Calculated properties

compound & symmetry & system & method & remark & result & measured \\
\hline
nickel silver silicide (NiAgSi$_{4}$) & P4/mmm & pressure: 6 GPa & DFT (PBE) & - & lattice constant a 3.722 angstrom; cell parameter along the c axis 6.579 angstrom; ρ 5.082 g/cm³; average nearest-neighbour interatomic distance 2.389 angstrom; mean Ag-site bond distance (CN = 8) 2.640 angstrom & - \\
EuCdZn10 & I41/amd & - & PBE+U & - & lattice constant a 10.86 angstrom; cell parameter along the c axis 6.954 angstrom & - \\
Ti$_{8}$Si$_{7}$Ge & P2/m & - & DFT (PBE) & - & lattice constant a 4.240 angstrom; unit-cell edge length b 7.319 angstrom; cell parameter along the c axis 7.642 angstrom; ρ 4.569 g/cm³; average nearest-neighbour interatomic distance 2.632 angstrom; cell angle beta (conventional cell) 91.77 deg & - \\
AgNiCu2Al4 & Pmmm & - & DFT (PBE) & - & lattice constant a 2.998 angstrom; unit-cell edge length b 5.858 angstrom; cell parameter along the c axis 6.301 angstrom; ρ 6.027 g/cm³; average nearest-neighbour interatomic distance 2.581 angstrom; shortest Ag–neighbor distance in the first coordination shell 2.707 angstrom & - \\
orthorhombic BaHf$_{2}$O$_{6}$Sr & Pmm2 & - & DFT (PBE) & - & lattice constant a 4.176 angstrom; unit-cell edge length b 5.910 angstrom; cell parameter along the c axis 5.913 angstrom; ρ 7.714 g/cm³; average nearest-neighbour interatomic distance 2.244 angstrom; shortest Ba–neighbor distance in the first coordination shell 2.948 angstrom & - \\
fcc In & - & - & DFT (PBEsol) & - & lattice constant a 4.673 angstrom; ρ 7.474 g/cm³; average nearest-neighbour interatomic distance 3.304 angstrom & In (face-centred tetragonal, I4/mmm): density 7.31 g/cm³ (293 K) \\
14H-SiC & - & - & DFT (PBEsol) & - & lattice constant a 3.085 angstrom; cell parameter along the c axis 35.31 angstrom; ρ 3.204 g/cm³; average nearest-neighbour interatomic distance 1.889 angstrom; shortest C–neighbor distance in the first coordination shell 1.888 angstrom; longest center-to-vertex distance in the C coordination polyhedron 1.897 angstrom & a = 3.08, c = 35.277 Å (diffraction); SiC (hexagonal, P63mc): density 3.2 g/cm³ (300 K) \\
aluminum hydride (AlH$_{3}$) & R-3c & (0001)-plane biaxial strain: -1.6% & DFT (PBE) & doubtful & lattice constant a 4.419 angstrom & unstrained AlH3 (α, R-3c): a = 4.449, c = 11.804 Å \\